formula & symmetry & system & functional & remark & result & experiment \\
\hline
Ga3InSb3As & Pmm2, orthorhombic & - & HSE06 hybrid DFT & - & ΔH_mix relative to InGa3As4 (Pmm2) and InGa3Sb4 (Pmm2) 26.05 meV per atom & - \\
AlCu2Nb & P6_3/mmc, hexagonal & - & HSE06 hybrid DFT & - & density of states within about 0.2 eV of the Fermi energy 0.217 states/eV per atom & - \\
InAuPd2 & P4/mmm, tetragonal & - & PBEsol+DMFT & - & max. long-lived d moment (PM state) 0.000 μB; largest unscreened (instantaneous) d-shell local moment 0.666 μB; quasiparticle mass enhancement 1/Z 1.013 & - \\
ZrPdPt7 & Fmm2 & - & r2SCAN meta-GGA & - & heat of formation -0.54 eV atom⁻¹ & - \\
HfRuCuSi2 & I-4m2 & +2.25% biaxial strain in the (001) plane & DFT (PBEsol) & without LO-TO splitting & maximum zone-center phonon frequency (no LO-TO splitting) 536 cm⁻¹ & - \\
WP2 & C2/m, monoclinic & +5.4% shear strain between [100] and [010] & LAK & - & calculated band-gap energy 0.00 eV & unstrained WP2 (Cmc21): band gap = 0 eV (a metal, no gap) \\
CaBaTe2 & R3m, rhombohedral & - & HSE06 hybrid DFT & - & calculated smallest direct gap 2.836 eV & - \\
Bi2Zn4IBr & I-4, tetragonal & - & r2SCAN meta-GGA & - & CBM effective mass 0.06 m_e & - \\
WRu3Al2 & P4/mmm & -2% biaxial strain in the (100) plane & PET-OMat-S (machine-learned potential) & - & wavenumber of the lowest-lying optical phonon at the Brillouin zone centre (negative if imaginary) 104.5 cm⁻¹ & - \\
Zn2AgBa & R-3m, rhombohedral & - & DFT (PBEsol) & - & ρ_0λ averaged over transport directions 13.11 10⁻¹⁶ Ω m²; ρ_0λ within the basal plane 11.39 10⁻¹⁶ Ω m²; ρλ figure of merit for c-axis transport 18.79 10⁻¹⁶ Ω m²; Poisson's ratio (Hill) 0.352; polycrystalline longitudinal sound velocity 3.170 km/s; shear sound speed (polycrystalline) 1.513 km/s & - \\
Hf4RhZn & P4/mmm & - & r2SCAN meta-GGA & - & heat of formation -0.43 eV atom⁻¹ & - \\
LaSc2In3 & P4/mmm & - & DFT-LDA & doubtful: it includes the strain energy of another functional's geometry & heat of formation -0.51 eV atom⁻¹ & - \\
HfZrSnSe6 & R3 & - & HSE06+D3(BJ) & - & heat of formation -1.11 eV atom⁻¹ & - \\
CaLuNO & Pmma & - & DFT (PBEsol) & - & CBM effective mass 0.34 m_e & - \\
Ga4PN3 & Pm-3m, cubic & - & MACE-MPA-0 (machine-learned potential) & - & V/N 11.8 Å³ per atom & - \\
Ba2N & P4/nmm, tetragonal & on the lattice of Ba2O & DFT (PBEsol) & without LO-TO splitting & maximum zone-center phonon frequency (no LO-TO splitting) 508 cm⁻¹ & - \\
ZnMg3O4 & P3m1, trigonal & - & DFT (PBEsol) & - & V/N 11.9 Å³ per atom & - \\
HfPtNiGa & P-6m2 & - & HISS & - & density of states within about 0.2 eV of the Fermi energy 0.309 states/eV per atom & - \\
W2AgRh & Pmm2 & - & HSE06 hybrid DFT & - & shear sound speed (polycrystalline) 2.491 km/s; θ_D^el 336.1 K & - \\
BeZn3S4 & P-4m2 & - & GW (G0W0@r2SCAN) & - & calculated band-gap energy 4.17 eV & - \\
NaHO & Cmc2_1, orthorhombic & - & HSE06 hybrid DFT & - & calculated smallest direct gap 5.495 eV & - \\
Sn2Zn2As3Sb & C2, monoclinic & - & PET-MAD-S 1.6 (machine-learned potential) & - & V/N 26.7 Å³ per atom & - \\
NiY2N2 & I4/mmm, tetragonal & - & MACE-MPA-0 (machine-learned potential) & without LO-TO splitting & maximum zone-center phonon frequency (no LO-TO splitting) 511 cm⁻¹ & - \\
V3WC4 & P-6m2, hexagonal & - & PET-OMAD-S (machine-learned potential) & - & bulk modulus B_0 302 GPa & - \\